Compound  Symmetry  System  lab value  Method  Remark  Result
trigonal Li2ZrF6  -  +1% equibiaxial strain in (0001)  unstrained Li2ZrF6 (P-31m): volume = 11.09 Å³/atom (diffraction)  CHGNet 0.3.0 (machine-learned potential)  -  cell volume per atom 11.8 Å3/atom
η-Cu2In  -  -  -  DFT (PBEsol)  -  cell volume per atom 14.7 Å3/atom
CdBe3SSe3  R3m  -  -  DFT (PBEsol)  -  bulk modulus 74 GPa
zirconium tin selenide ZrSnSe4  -  two-dimensional (2D) nanosheet, both in-plane lattice constants changed by -1.6%  -  DFT (r2SCAN)  -  mean density of states in a window of roughly ±0.2 eV centred on EF 0.155 states/eV per atom
MgAgAuSn  F-43m  -  -  PET-OMAD-S (machine-learned potential)  without LO-TO splitting  highest optical phonon frequency at Γ 186 cm-1
ordered Ba0.5Ca0.5HfO3  P4/mmm  -  -  LAK  doubtful  reciprocal of the direction-averaged inverse hole effective mass 1.305 m_0
ordered PbZr0.5Ti0.5O3  P4mm  -  -  PW91  -  ΔHf -2.49 eV/atom
VTi3Si2Ge2  Pm  -1.2% biaxial strain in the (010) plane  -  DFT (PBEsol)  -  cell volume per atom 14.5 Å3/atom
Mg3Cd4SeTe6  Cm  +1% equibiaxial strain in (001)  -  DFT (PBEsol)  -  calculated band-gap energy 1.20 eV
Fe-Pd-Pt compound FePd2Pt  Fmmm  spins antiparallel between neighbouring (001) planes  -  DFT (PBE)  -  net magnetic moment μ 0.00 μB per atom
ordered HfSn0.5Si0.5O4  I-4m2  -  -  PET-OMAD-S (machine-learned potential)  -  cell volume per atom 11.8 Å3/atom
Ir  Im-3m  -  Ir (Fm-3m): volume = 14.15 Å³/atom (diffraction)  CHGNet 0.3.0 (machine-learned potential)  -  cell volume per atom 15.1 Å3/atom